{"formula": "VMo2TaC4 (vanadium molybdenum tantalum carbide)", "sg": "R3m", "xc": "PBE", "volume per atom [A^3/atom]": 10}
{"formula": "Ag5Ge2 (silver germanide)", "sg": "R-3m", "xc": "SCAN", "volume per atom [A^3/atom]": 18}
{"formula": "Mg3As2 (magnesium arsenide)", "sg": "Pn-3m", "case": "+1.6% biaxial strain in the (001) plane", "xc": "SCAN", "volume per atom [A^3/atom]": 24, "observed": "unstrained Mg3As2 (Pn-3m): volume = 22.70 Å³/atom (diffraction)"}
{"formula": "Sr2CaMoO6 (strontium calcium molybdenum oxide)", "sg": "Fm-3m", "case": "at 6 GPa", "xc": "PBEsol", "volume per atom [A^3/atom]": 13, "observed": "Sr2CaMoO6 (P21/c) at ambient pressure: volume = 13.79 Å³/atom (diffraction)"}
{"formula": "GaAl2SbAs2", "sg": "P3m1", "xc": "PBE", "volume per atom [A^3/atom]": 26}
{"formula": "Cu3TeS3Cl", "sg": "R3m", "case": "+0.8% biaxial strain in the (0001) plane", "xc": "PBE", "volume per atom [A^3/atom]": 21, "observed": "unstrained Cu3TeS3Cl (R3m): volume = 20.25 Å³/atom (diffraction)"}
{"formula": "ordered Zr0.25Ti0.75Si", "sg": "Pm", "case": "+1% biaxial strain in the (001) plane", "xc": "PET-MAD-S 1.6 (machine-learned potential)", "volume per atom [A^3/atom]": 16}
{"formula": "Ge3Si", "sg": "C2/m", "case": "+3% uniaxial strain along [001]", "xc": "PBE", "volume per atom [A^3/atom]": 24}
{"formula": "ZnGa2Se4 (zinc gallium selenide)", "sg": "Ama2", "case": "-0.5% biaxial strain in the (001) plane", "xc": "PBEsol", "volume per atom [A^3/atom]": 23}
{"formula": "ordered Mg0.25Zn0.75O", "sg": "P-43m", "case": "+1.5% uniaxial strain along [001]", "xc": "PBE", "volume per atom [A^3/atom]": 12}
{"formula": "ordered MgBr1.5I0.5", "sg": "P3m1", "case": "+3% uniaxial strain along [11-20]", "xc": "PBE+D3(BJ)", "volume per atom [A^3/atom]": 29}
{"formula": "InSb (indium antimonide)", "case": "+0.8% uniaxial strain along [111]", "xc": "RPBE", "volume per atom [A^3/atom]": 38, "observed": "unstrained InSb (F-43m): volume = 34.12 Å³/atom (diffraction)"}
{"formula": "rock-salt PbTe", "sg": "Fm-3m", "xc": "PET-OMat-S (machine-learned potential)", "volume per atom [A^3/atom]": 35, "observed": "volume = 33.36 Å³/atom (120 K, diffraction)"}
{"formula": "Ba3SnHf2O9 (barium tin hafnium oxide)", "sg": "P4/mmm", "xc": "PBEsol", "volume per atom [A^3/atom]": 14}
{"formula": "marcasite-type RuSb2", "sg": "Pnnm", "xc": "SevenNet-l3i5 (machine-learned potential)", "volume per atom [A^3/atom]": 22, "observed": "volume = 21.05 Å³/atom (diffraction)"}
{"formula": "WVC2 (tungsten vanadium carbide)", "sg": "Pmm2", "case": "+2% biaxial strain in the (001) plane", "xc": "MACE-MPA-0 (machine-learned potential)", "volume per atom [A^3/atom]": 10}
{"formula": "Ta2CS", "sg": "R-3m", "case": "-3.6% biaxial strain in the (10-10) plane", "xc": "PET-OMAD-S (machine-learned potential)", "volume per atom [A^3/atom]": 13}
{"formula": "In3GaSe4", "sg": "P3m1", "xc": "PET-OMAD-S+D3(BJ) (machine-learned potential)", "volume per atom [A^3/atom]": 26}
{"formula": "Zn3InGaO6 (zinc indium gallium oxide)", "sg": "R3m", "xc": "PET-OMAD-S (machine-learned potential)", "volume per atom [A^3/atom]": 12}
{"formula": "MgO (magnesium oxide)", "case": "+1.2% biaxial strain in the (111) plane", "xc": "PET-OMAD-S (machine-learned potential)", "volume per atom [A^3/atom]": 10, "observed": "unstrained MgO (Fm-3m): volume = 9.34 Å³/atom (296 K, diffraction)"}
{"formula": "PbSiCSn", "sg": "Pmn21", "xc": "PBEsol", "volume per atom [A^3/atom]": 20}
{"formula": "RuCoPd2Si8 (ruthenium cobalt palladium silicide)", "sg": "P2/m", "xc": "PBE", "volume per atom [A^3/atom]": 15}
{"formula": "ZrSSe", "sg": "P3m1", "xc": "PET-MAD-S 1.6+D3(BJ) (machine-learned potential)", "volume per atom [A^3/atom]": 24}
{"formula": "Cu", "xc": "r2SCAN", "volume per atom [A^3/atom]": 11, "observed": "volume = 11.81 Å³/atom (diffraction)"}
{"formula": "Sb", "sg": "P63/mmc", "xc": "LDA", "volume per atom [A^3/atom]": 26, "observed": "volume = 25.11 Å³/atom (diffraction)"}
{"formula": "InAgSi2O6", "sg": "I-42m", "case": "at 8 GPa", "xc": "SevenNet-l3i5+D3(BJ) (machine-learned potential)", "volume per atom [A^3/atom]": 9}
{"formula": "MoReS2Te2", "sg": "Imm2", "case": "+2% biaxial strain in the (001) plane", "xc": "PET-OMAD-S (machine-learned potential)", "volume per atom [A^3/atom]": 22}
{"formula": "GeSi3O8", "sg": "P2/m", "case": "+1% biaxial strain in the (001) plane", "xc": "rigid-ion Morse (force field)", "volume per atom [A^3/atom]": 9}
{"formula": "beta-Nb2N", "xc": "PET-OMat-S (machine-learned potential)", "volume per atom [A^3/atom]": 14}
{"formula": "PbSnO3 (lead tin oxide)", "sg": "R3m", "xc": "PBE", "volume per atom [A^3/atom]": 14, "observed": "PbSnO3 (Fd-3m): volume = 15.39 Å³/atom (diffraction)"}
{"formula": "ordered CuIn0.5Ga0.5Se2", "sg": "I-4", "case": "+3% uniaxial strain along [001]", "xc": "vdW-DF", "volume per atom [A^3/atom]": 26}
{"formula": "GeSb2S2Te2", "sg": "I-4m2", "xc": "r²SCAN+rVV10", "volume per atom [A^3/atom]": 28}